DFT results

[MACE-MPA-0 (machine-learned potential)] WCo2Pt intermetallic in Cmcm, #63: V/N = 13.0 A^3/atom
[HSE06] In2Ga2S5Se in C2, (100) surface, 13.9 Å film: mean nearest-neighbor separation = 2.321 Å, slab thickness between the outermost nuclei = 14.27 Å, shortest interatomic distance = 2.211 Å
[r²SCAN+SOC] Ba4CaInAl5 intermetallic in P-6m2, #187, neutral point defect V_Ba (14-fold site), 44-atom cell, from the pure elements: formation energy E_f = 1.67 eV
[WC] Au6In2Sn in C2/m, (010) surface, 8.0 Å film (remark: doubtful): electronic density of states near the Fermi level (within about 0.2 eV) = 0.330 states/eV per atom
[r2SCAN] AuAg2 intermetallic in Immm, #71, (100)-oriented surface, 8.5 Å film: specific surface energy = 1.10 J m-2
[SCAN+rVV10] HgCdZnMgTe4 in I-4, #82: electron band mass = 0.09 m₀
[SevenNet-0 (machine-learned potential)] rhombohedral Y2Fe17N3 in R-3m, neutral Fe vacancy (site 2 of 4), 44-atom cell, from the pure elements: formation energy E_f = 1.13 eV
[HSE06] zinc-blende BeSe in F-43m, #216, point defect Pt_Be, 1 in 27: calculated largest spacing between adjacent energy levels near the Fermi level = 1.516 eV, total spin moment m_s of the cell = 2 Bohr magnetons, highest spin moment of any atom = 0.860 Bohr magnetons [experiment: undoped BeSe (adamantine, F-43m): band gap 4.3 eV (300 K)]
[LDA] ytterbium chromium silicide (YbCr2Si2) in I4/mmm, #139 (remark: 4f moments left out): net magnetic moment μ = 0.04 Bohr magnetons per atom
[HSE06] CaScBi2 intermetallic in R-3m, #166, point defect Sn_Bi, 1 in 14: electronic density of states near the Fermi level (within about 0.4 eV) = 0.281 states/eV per atom
[rVV10] Ta2PdS6 in C2/m: electronic density of states near the Fermi level (within about 0.4 eV) = 0.130 states/eV per atom
[r2SCAN] FeRhCu2 intermetallic in I-4m2, #119, point defect Os_Fe, 1 in 8: electronic density of states near the Fermi level (within about 0.4 eV) = 0.540 states/eV per atom, spin polarization ratio near the Fermi energy = -26.22 %, total spin moment m_s of the cell = 27.88 Bohr magnetons, highest spin moment of any atom = 3.352 Bohr magnetons
[MS-PBEl] magnesium silicide (Mg2Si) in P-62m, #189, neutral point defect V_Si (site 1 of 2), 54-atom cell: electronic density of states near the Fermi level (within about 0.4 eV) = 0.206 states/eV per atom
[r²SCAN+rVV10] 6R-TaSe2: lattice parameter a = 3.470 Å, cell length c = 37.95 Å [experiment: a = 3.46 Å (6R)]
[EV93] Ti2Y2O5S2(101) in I4/mmm, #139, 11.1 Å film: calculated energy band gap = 1.29 eV [experiment: bulk Ti2Y2O5S2 (Ruddlesden-Popper type layered perovskite, tetragonal, I4/mmm): band gap 1.9 eV (powder, UV-vis diffuse reflectance spectroscopy)]
[r2SCAN] bcc V, point defect Pd_V, 1 in 32: electronic density of states near the Fermi level (within about 0.4 eV) = 1.447 states/eV per atom
[LDA] Pt2Si3 in P63/mmc, Fe substituting for Si (6-fold site), 16.7% Fe: electronic density of states near the Fermi level (within about 0.4 eV) = 0.446 states/eV per atom, spin polarization ratio near the Fermi energy = -9.96 %, total spin moment m_s of the cell = 2.852 Bohr magnetons, highest spin moment of any atom = 2.770 Bohr magnetons
[PBEsol+SOC] BaO, (10-10) film, about 8 Å thick, with Sr for the outermost Ba: electron affinity χ = 1.58 eV
[DD-r²SCANH] M'-TaYO4, point defect Se_O (4-fold site), 12.5% Se: calculated largest spacing between adjacent energy levels near the Fermi level = 5.080 eV, calculated energy gap between occupied and unoccupied states = 5.080 eV [experiment: TaYO4 (P2/c): optical gap 5.1 eV (at an unstated temperature, from absorption and luminescence, on a powder)]
[r2SCAN] A15 PtV3, point defect Hf_V, 1 in 24: electronic density of states near the Fermi level (within about 0.4 eV) = 1.119 states/eV per atom
[HSE06] TaNb6Co6 intermetallic in R-3m, #166 (remark: doubtful: it includes the strain energy of another functional's geometry): formation energy from the elements = 0.12 eV atom⁻¹
[rVV10] tungsten telluride (WTe2) in P-6m2, #187, free-standing 2D crystal, 3 layers: electron band mass = 0.32 m₀
[r²SCAN+D3(BJ)] Hf3Zr2Se7Te3 in P3m1, P substituting for Se (site 6 of 7), 1 in 21: ΔE_sub = 1.58 eV
[TASK] NiIrY2B2N2 in P-4m2, #115, neutral point defect B_Ni, 32-atom cell: electronic density of states near the Fermi level (within about 0.4 eV) = 0.253 states/eV per atom